First-principles data

1. rhombohedral CaMgPH [R3̄m, rhombohedral], +1% biaxial strain in the (0001) plane: TPSS hole effective mass (harmonic mean over directions) 0.461 mₑ, strain energy 1.315 meV/atom, mean in-plane stress (negative in compression) 1.234 GPa
2. trigonal PdRu₆Sn₄ [P3m1, trigonal]: PBEsol density 10.85 g/cm³, mean nearest-neighbour (NN) spacing 2.615 Å, lattice constant a 4.397 Å, unit-cell parameter c 10.86 Å, avg. 1NN shell distance (Ru site) 2.845 Å
3. RuSi [Fm-3m]: LDA (remark: doubtful) mean magnitude of the group velocity on the Fermi surface 3.521 10⁵ m/s
4. trigonal Ca₂OF₂ [P3̄m1, trigonal]: r²SCAN bulk modulus K 94 GPa
5. CO2 [Cc]: PBE0 calculated band gap 10.2 eV
6. tetragonal Cd₄AgAl₃ [P4/mmm, tetragonal]: PET-MAD-S 1.6 (machine-learned potential) bulk modulus K 73 GPa
7. Zr2TiNi2Si3 [Cmc21]: HSE06 enthalpy of formation -0.9 eV atom⁻¹
8. body-centered cubic elemental tin: GFN1-xTB (tight binding) volume 20 Å³ per atom; vs measured: Sn (I41/amd): volume 27.05 Å³/atom (diffraction)
9. rhombohedral MgAl₂SnO₆ [R3, rhombohedral]: HSE06 electron band mass 0.39 mₑ
10. tetragonal Ta₃PdAu₂ [P4/mmm, tetragonal]: MACE-MPA-0 (machine-learned potential) Hill shear modulus 69.92 GPa, Hill-averaged Young's modulus 189.1 GPa, c11 307.3 GPa, c12 166.4 GPa, c13 169.6 GPa, c33 293.5 GPa
11. monoclinic Cs₂Rb₂TeSe [C2/c, monoclinic], Imm2 order: r²SCAN50 calculated band gap 4.8 eV
12. triclinic SnC₂N₂Se₂ [P1̄, triclinic]: rev-vdW-DF2 electron band mass 1.18 mₑ